{"compound": "IrCaK3O6", "space_group": "R-3c, rhombohedral", "method": "r2SCAN meta-GGA", "maximum ρλ over the transport axes [×10⁻¹⁶ Ω m²]": 103, "degree of transport spin polarisation [%]": 100}
{"compound": "Ni5SiTe2", "space_group": "I4/mmm, tetragonal", "method": "r²SCAN+rVV10", "imaginary part of the dielectric constant due to interband transitions at 3 eV": 6.8, "imaginary part of the dielectric constant due to interband transitions at 5 eV": 6.9}
{"compound": "NiK3Cl6", "space_group": "P4/mnc, tetragonal", "method": "r²SCAN+U+rVV10", "⟨V_Bader⟩(K) [Å³]": 21.9, "⟨V_Bader⟩(Ni) [Å³]": 9.2, "⟨V_Bader⟩(Cl) [Å³]": 32.0}
{"compound": "SrGaO4B", "space_group": "Pccn, orthorhombic", "experimental value": "volume = 14.18 Å³/atom (diffraction)", "method": "r2SCAN meta-GGA", "cell volume per atom [A^3/atom]": 14}